Computed values

compound	space group	system	theory	remark	result	experiment
monoclinic Cl2 H4 Lu1 S4 Y1	Pm	-	DFT-HSE06	doubtful: it includes the strain energy of another functional's geometry	energy of mixing from LuH2S2Cl and YH2S2Cl in the P21/m structure 0.535 meV/atom	-
rhombohedral MnF<sub>3</sub> (manganese(III) fluoride)	R-3c	constrained to the CoF<sub>3</sub> lattice	TM	-	net moment 1.0 μB/atom	-
hexagonal Al3 As2 P1	P6<sub>3</sub>mc	uniaxial strain ∥ [1-100]: -3%	GFN1-xTB (tight binding)	-	volume 21 Å³/atom	-
Cu2Ag	P4/nmm	on the lattice of Cu2Sn	DFT-r2SCAN	-	resistivity times mean free path, ρλ (along c) 9.361 10⁻¹⁶ Ω m²	-
tetragonal B1 La1 Ru2 Si2	P4/mmm	-	DFT-r2SCAN	-	density 7.228 g/cm³; mean distance to the nearest neighbour 2.322 Å; lattice constant a 4.145 Å; lattice constant c 5.457 Å; mean distance from the Si site to its 6 nearest neighbours 2.608 Å	-
monoclinic LaAlO<sub>3</sub> (lanthanum aluminate)	P2<sub>1</sub>/m	-	PET-OMAD-S (machine-learned potential)	doubtful: it relaxed to a cell whose proportions differ from the given one's by over 8%	shear modulus (Hill average) 49.04 GPa; Young's modulus (Hill average) 123.5 GPa; Poisson's ratio (Hill average) 0.259; longitudinal speed of sound in a polycrystal 5.580 km/s; transverse speed of sound in a polycrystal 3.183 km/s; elastic Debye temperature 430.2 K	-
monoclinic Cd6 S5 Te1	Cm	-	TASK	-	computed smallest direct gap 1.996 eV	-
cubic Mo1 Ta1 Ti1 W1	F-43m	-	DFT-PBEsol	without LO-TO splitting	top optical phonon 267 cm-1	-
trigonal ZnS (zinc sulfide)	P3m1	(10-10) plane strained biaxially by -1%	DFT-PBEsol	-	lowest optical phonon at the zone centre (negative if imaginary) 26.98 cm⁻¹	-
tetragonal Ag2 In1 Ta1	P4mm	-	DFT-PBEsol	-	phonon-limited resistivity at 300 K 15 μΩ cm	-
monoclinic Cd1 Hg1 S1 Se3 Zn2	Cm	-	Stillinger-Weber (force field)	-	lowest optical phonon at the zone centre (negative if imaginary) 61.00 cm⁻¹	-
1T-zirconium ditelluride	P-3m1	uniaxial strain ∥ [1-100]: +1.5%	DFT (LDA)	-	volume 28 Å³/atom	-
tetragonal ordered InP<sub>0.8</sub>As<sub>0.2</sub>	I-4	-	DFT-r2SCAN	-	mean electron mass 0.06 m_e	-
WVIr2	P4/mmm	-	SCAN	-	density of states within about 0.2 eV of the Fermi level 0.726 states/eV per atom; mean Fermi velocity 5.109 10⁵ m/s	-
tetragonal Au1 Ca4 Zn1	P4/mmm	-	DFT-HSE06	doubtful: it includes the strain energy of another functional's geometry	energy of formation -0.3 eV/atom	-
rhombohedral Cl1 Na1 S1 Sr1	R3m	-	RPA@r²SCAN	-	energy of formation -2.2 eV/atom	-
orthorhombic Al3 As1 Ga1 Sb3	Pmm2	(100) biaxial strain, ε<sub>∥</sub> = +1.5%, ε<sub>⊥</sub> = 0	SevenNet-l3i5 (machine-learned potential)	-	lowest optical phonon at the zone centre (negative if imaginary) 58.10 cm⁻¹	-
Sr4O3	P-43m	-	AM05	-	volume 26 Å³/atom	-
orthorhombic Ga3 Hf2 Zr1	Cmmm	(001) plane strained biaxially by +2.25%	r²SCAN+SOC	-	density of states within about 0.2 eV of the Fermi level 0.650 states/eV per atom; energy relative to the unstrained cell 10.20 meV/atom; mean in-plane stress, positive in tension 3.884 GPa	-
rhombohedral Cr1 F6 Zn1	R-3	uniaxial strain ∥ [0001]: -1.2%	DFT-r2SCAN	-	net moment 0.2 μB/atom	-
orthorhombic Al1 As1 Bi1 Ga1	Pmc2<sub>1</sub>	-	DFT-PBEsol	-	lowest optical phonon at the zone centre (negative if imaginary) 32.18 cm⁻¹; mean lattice thermal conductivity at 300 K 8.530 W/(m K); mean lattice thermal conductivity at 300 K with a single isotope of each element 8.566 W/(m K)	-
Sc2SbTe	R-3m	-	SCAN+rVV10	-	volume 25 Å³/atom	-
Mg4SeO3	Pm-3m	-	DFT-r2SCAN	doubtful: the cell and its end members may not have kept one structure	energy of mixing from MgO and MgSe in the Fm-3m structure 555.7 meV/atom	-
orthorhombic C1 Hf3 Pb1	Cmcm	-	r²SCAN+rVV10	-	energy of formation -0.6 eV/atom	-
L1₁-ordered PtCu	-	-	optB88-vdW	-	lowest optical phonon at the zone centre (negative if imaginary) 101.8 cm⁻¹	-
PbSnO3	Pnma	-	DFT-r2SCAN	-	computed band gap 2.2 eV	PbSnO3 (Fd-3m): band gap 2.8 eV (powder, UV-vis diffuse reflectance)
rhombohedral Ag1 Co3 Nb1 Ni1	R3m	-	DFT-HSE06	doubtful: the cells may be in different spin or electronic states, so their differences needn't come from the stated change	density of states within about 0.2 eV of the Fermi level 0.403 states/eV per atom; spin polarisation near the Fermi level -28.06 %; largest spin moment on one atom 2.055 μB	-
hexagonal Al2 Rh1 Ti1	P-6m2	-	WC	-	energy of formation -0.5 eV/atom	-
tetragonal Mo1 Ni3 Ru3 Ti1	P4mm	-	mBEEF	-	computed band gap 0.0 eV	-
tetragonal Al4 As1 P1 Sb2	I-42m	-	PBEsol+D3(BJ)	doubtful: it includes the strain energy of another functional's geometry	energy of formation -0.2 eV/atom	-
orthorhombic Mg4 Mn1 Se2 Te3	Imm2	-	MACE-MPA-0 (machine-learned potential)	not the ground state	energy of formation -0.9 eV/atom	-
monoclinic Ba<sub>2</sub>BiTaO<sub>6</sub>	-	uniaxial strain ∥ [001]: -2%	DFT-r2SCAN	-	lowest optical phonon at the zone centre (negative if imaginary) 30.56 cm⁻¹; mean electronic relative permittivity 5.127; long-wavelength refractive index (mean over directions) 2.264	-